{"formula": "KLi2NbS4", "sg": "I-42m", "xc": "r2SCAN meta-GGA", "atomic volume [Å³/atom]": 23.8}
{"formula": "Cs2Li2Ge4Ta2O15", "sg": "R32", "xc": "r2SCAN meta-GGA", "atomic volume [Å³/atom]": 15.6}
{"formula": "Cs2SrMgF6", "sg": "Pm-3m", "xc": "r2SCAN+rVV10", "atomic volume [Å³/atom]": 17.8}
{"formula": "Li2Co12Ni7", "sg": "P-6", "xc": "r2SCAN meta-GGA", "atomic volume [Å³/atom]": 10.6}
{"formula": "CsLaTe2", "sg": "C2/m", "xc": "r2SCAN+rVV10", "atomic volume [Å³/atom]": 42.6}
{"formula": "K2Zn(N3)N", "sg": "C2/m", "xc": "r2SCAN+rVV10", "atomic volume [Å³/atom]": 17.9}
{"formula": "Zr2SeS3", "sg": "Imm2", "xc": "r2SCAN+rVV10", "atomic volume [Å³/atom]": 24.0}
{"formula": "GaAsSe", "sg": "Pbam", "xc": "r2SCAN meta-GGA", "atomic volume [Å³/atom]": 25.8}
{"formula": "Ag", "sg": "Immm", "xc": "r2SCAN+rVV10", "atomic volume [Å³/atom]": 18.1, "lab value": "Ag (Fm-3m): volume = 17.05 Å³/atom (293 K, diffraction)"}
{"formula": "Ni4ZnAl2Ge", "sg": "I4/mmm", "xc": "r2SCAN meta-GGA", "atomic volume [Å³/atom]": 11.8}
{"formula": "In8Ga6AlMoF32", "sg": "P1", "xc": "r2SCAN meta-GGA", "atomic volume [Å³/atom]": 14.7}
{"formula": "Y2Mn3Te3O18", "sg": "P321", "xc": "r2SCAN+rVV10", "atomic volume [Å³/atom]": 12.3}
{"formula": "Sr5Nb2O10", "sg": "C222_1", "xc": "r2SCAN meta-GGA", "atomic volume [Å³/atom]": 15.4}
{"formula": "Cs2BaSrH6", "sg": "P2_1/c", "xc": "r2SCAN meta-GGA", "atomic volume [Å³/atom]": 25.1}
{"formula": "BaAgAl3", "sg": "I4mm", "xc": "r2SCAN meta-GGA", "atomic volume [Å³/atom]": 23.5}
{"formula": "PdGaF7", "sg": "P-1", "xc": "rev-vdW-DF2", "atomic volume [Å³/atom]": 12.4}